Calculated properties

compound  space group  case  functional  result  experiment
Hf3Si3N8  Imm2  -  GGA-PBEsol  theoretical lowest direct band-gap energy E_dir 1.342 eV  -
PtSnS2Se2  P2/m, monoclinic  -  r2SCAN+rVV10  wavenumber of the lowest-lying optical phonon at the Brillouin zone centre (negative if imaginary) 96.71 cm^-1  -
Au3NbSe4  P-43m  -  GGA-PBEsol  theoretical lowest direct band-gap energy E_dir 1.076 eV  -
cubic perovskite SnPbO3  -  -  HSE  theoretical lowest direct band-gap energy E_dir 3.703 eV  SnPbO3 (Fd-3m): band gap = 2.8 eV (powder, UV-vis diffuse reflectance)
SnZn4GeSi2N8  P1, triclinic  uniaxially strained by -2% along [100]  SevenNet-l3i5+D3(BJ) (machine-learned potential)  volume per atom 11.3 Å³ per atom  -
rock-salt InAs  Fm-3m, cubic  -  PET-OMat-S (machine-learned potential)  Hill shear modulus 17.97 GPa; Young's modulus E in the Hill approximation 49.30 GPa; total energy per atom referenced to the zinc-blende (B3) structure 200.2 meV/atom; Voigt-Reuss-Hill Poisson ratio ν_VRH 0.372; polycrystalline longitudinal sound velocity 3.645 km/s; isotropic aggregate V_S 1.646 km/s  InAs (F-43m): shear modulus = 28 GPa, Young's modulus = 74 GPa, Poisson's ratio = 0.282 (isotropic average of measured elastic constants), longitudinal speed of sound = 4.2 km/s, transverse speed of sound = 2.35 km/s
Rb5AgSe3  P-62m  -  HSE06@PBE  theoretical energy band gap 1.67 eV  -
SnSSe  Cm, monoclinic  (001) in-plane biaxial strain of -0.8%  PBE+D3(BJ)  length of lattice vector a 12.90 Å; b 7.446 Å; cell length c 5.968 Å; density 5.326 g cm⁻³; average nearest-neighbor distance 2.630 Å; distance from sulfur to the closest atom in its first coordination shell 2.590 Å  -